First-principles data

As measured, unstrained CuH (P63mc) has a volume of 8.36 Å³/atom (diffraction). When CuH in P63mc ((10-10) biaxial strain, ε = +1%) is calculated with PBE, the mean atomic volume is 8.1 Å^3/atom.
When AsTaO4 in Cmmm is calculated with PBEsol, the mean atomic volume is 12.0 Å^3/atom.
When Sr2VCrO5 in Ima2 is calculated with PBE+U, the E_f is -2.71 eV/atom.
We ran PBE on a free-standing 2D crystal of Nb2Se3S and found that its average DOS within approximately ±0.2 eV of the Fermi level is 0.816 states/eV per atom.
We ran PBE on Fe3TlSe3 in P63/m and found that its magnetic moment is 0.87 μB/atom.
When AlB4N4P in R3m is calculated with LDA, the E_f is -1.15 eV/atom.
We ran PBE on MgCuPI in P4/mmm (on the lattice of MgCuPBr) and found that its avg. NN distance r_NN is 2.594 Å and its mean distance between the iodine site and the 6 closest atoms is 2.664 Å.
When Li2TaNbO6 in C2/m is calculated with MACE-MPA-0 (machine-learned potential), the E_f is -2.71 eV/atom.
When Ga4PN3 in P-43m ((111) biaxial strain, ε = +1%) is calculated with PBEsol, the mean atomic volume is 13.5 Å^3/atom.
We ran PBE on In in I41/amd and found that its average DOS within approximately ±0.2 eV of the Fermi level is 0.566 states/eV per atom and its mean Fermi velocity ⟨v_F⟩ is 12.47 10⁵ m/s.
We ran PBEsol on RbCaI3 in Pnma and found that its E_f is -1.77 eV/atom.
When WMo3N4 in P-3m1 is calculated with LDA, the mean atomic volume is 9.7 Å^3/atom.